Calculated properties

crystal; space group; system; method; computed band gap [eV]; experimental value
Co1 Ni2 Ta1; -; (100)-oriented film, ca. 7 Å thick, outermost cobalt exchanged for manganese; r²SCAN; 0.00; -
Janus SnSSe; P3m1; -; GLLB-SC; 1.77; SnSSe (alloy, P-3m1): band gap 1.59 eV (nanostructure, diffuse reflectance)
Br5 In1 Tl4 (100) surface; I4/m; 15.5 Å thick layer; HSE06; 2.73; -
Mo1 Pt2; Immm; -; r2SCAN+rVV10; 0.00; -
ZrTiSn2Se8; P2; -; HSE06+D3(BJ); 0.62; -
Ga1 Mg2 Mn1 N4 (110) surface; Pmn21; 8.5 Å thick layer; HSE06; 1.92; -
Ir3 Ti4; P-1; -; HISS; 0.00; -
Ta2WMn; -; (100) film, about 9 Å thick ({110} on the underlying cubic axes), with Re for the outermost Mn; r²SCAN; 0.00; -